Calculated properties

Na2AuTl in Pnma, without spin polarization; r2SCAN; cell volume per atom: 24.5 Å3/atom
Sr2CrRuO6 in R-3; r2SCAN; magnetic moment: 0.00 μB per atom
CdMn3O4 in Pm-3m, start: r²SCAN; spin-polarised G0W0 from r2SCAN; E(lowest empty d) − E_CBM (G0W0, r2SCAN starting point): 2.93 eV
KMnCl4 in P-1; r2SCAN+U+rVV10; largest local moment: 3.79 Bohr magnetons; Js: 0.30 T
Eu6O5Br4 in P-4m2; PBE; magnetic moment: 2.66 μB per atom
potassium tetrachlorochromate(II) in P4/mmm; r2SCAN+rVV10; calculated density: 2.24 g/cm³; formation energy with respect to competing phases: 26 meV atom⁻¹; cohesive energy per atom: 3.48 eV/atom
ZrCoP in Pnma; PBE; formation energy per atom: -1.18 eV/atom
AgHCl3 in Pnma; PBEsol; cell volume per atom: 21.1 Å3/atom
Zn2Al2TaN5 in P21; r2SCAN; calculated density: 6.21 g/cm³; formation energy with respect to competing phases: 1 meV atom⁻¹; cohesive energy per atom: 5.27 eV/atom
TlMg2Br6 in P-1; r2SCAN+rVV10; cell volume per atom: 29.3 Å3/atom
TlBiF6 in Pmn21; r2SCAN; magnetic moment: 0.00 μB per atom
K3LiSiO4 in C2; PBE; cell volume per atom: 16.7 Å3/atom; vs measured: K3LiSiO4 (P21/c): volume 15.41 Å³/atom (diffraction)